Calculated properties

Formula; Space group; System; Method; Remark; Result; experimental value
Ga2AlBP4; #156; -; r2SCAN; doubtful: it includes the strain energy of another functional's geometry; formation energy per atom -0.36 eV per atom; -
CsInCl2; #63; -; PBE; -; hole eff. mass (directional harmonic avg.) 0.731 m0; -
Hf3Ti3Al6C10; P-3m1; -; PET-OMat-S (machine-learned potential); without LO-TO splitting; highest phonon wavenumber at q = 0 (without LO–TO splitting) 841 cm⁻¹; -
Cd2MgTe3; #119; -; r2SCAN+rVV10; -; volume per atom 34.3 Å3/atom; -
PbFePO5; #12; -; PBE+U; -; "unit-cell edge length a 10.81 Å; unit-cell parameter b 5.415 Å; c 7.350 Å; lattice angle β of the conventional cell 102.4 deg"; -
Ag2CuAl; #119; -; EAM (force field); -; "C44 53.48 GPa; Poisson's ratio (Voigt–Reuss–Hill average) 0.361"; -
ZrHf2Nb2N5; #44; -; PBE; -; "ρ 10.21 g/cm^3; mean distance to the closest neighbouring atom 2.232 Å; unit-cell edge length a 3.189 Å; unit-cell parameter b 4.510 Å; c 15.93 Å; average of the 6 shortest interatomic distances from the Hf site 2.249 Å"; -
Cd2SeTe; P-4m2; -; PET-MAD-S 1.6 (machine-learned potential); -; lowest zone-centre optic mode frequency (negative when imaginary) 37.96 cm⁻¹; -
Si5GeN8; #6; -; HSE06@PBE; -; calculated min. direct gap 5.630 eV; -
NiTa2O6; #136; -; PBE; -; max. atomic spin moment m_s 1.572 μ_B; ordered moment = 1.6 μB (for Ni, 1.5 K, neutron powder diffraction)
AlV3O6; #146; -; PBE; -; "density of states N(E) averaged over approximately E_F ± 0.2 eV 0.697 states/eV per atom; spin polarization near the Fermi level 99.72 %; max. atomic spin moment m_s 1.871 μ_B"; -
K6ZnSe4; #186; under biaxial strain of -1.5% in the (0001) plane; r2SCAN; -; lattice strain Δd/d_0 of the (0001) planes 1.595 %; -
Ag2S; #63; uniaxial strain ε = -1.5% along [100]; MACE-MPA-0+D3(BJ) (machine-learned potential); doubtful: it relaxed to a cell whose proportions differ from the given one's by over 8%; "E_strained − E_unstrained 0.990 meV atom⁻¹; σ (uniaxial, tension positive) -1.108 GPa"; -
NiPdSi2; #4; under biaxial strain of +1.5% in the (100) plane; LAK; -; density of states N(E) averaged over approximately E_F ± 0.2 eV 0.243 states/eV per atom; -
altaite (PbTe); -; -; HSE06; -; calculated min. direct gap 1.205 eV; smallest direct gap = 0.32 eV (rocksalt, 300 K)
TaW; #65; -; PBE; -; K_0 247 GPa; -
Cd2SSe; R3m; -; PBEsol; -; calculated band gap 0.60 eV; -
WMoS2Se2; P3m1; -; PBE; doubtful: it includes the strain energy of another functional's geometry; formation energy per atom -0.71 eV per atom; -
HgIn2S4; #82; -; r2SCAN; -; volume per atom 26.2 Å3/atom; HgIn2S4 (Fd-3m): volume = 22.57 Å³/atom (diffraction)
Ti2IrPtSi4; #6; -; SCAN; -; volume per atom 14.0 Å3/atom; -
SiSn; #186; -; PET-MAD-S 1.6 (machine-learned potential); without LO-TO splitting; highest phonon wavenumber at q = 0 (without LO–TO splitting) 340 cm⁻¹; -
wurtzite ZnTe; #186; -; PBE; -; volume per atom 29.6 Å3/atom; volume = 27.59 Å³/atom (diffraction)
Hf2ZrCN2; #5; C2 ordering; PW91; -; density of states N(E) averaged over approximately E_F ± 0.4 eV 0.268 states/eV per atom; -
TiSi2; Fm-3m; -; PBEsol; -; lowest zone-centre optic mode frequency (negative when imaginary) 188.8 cm⁻¹; -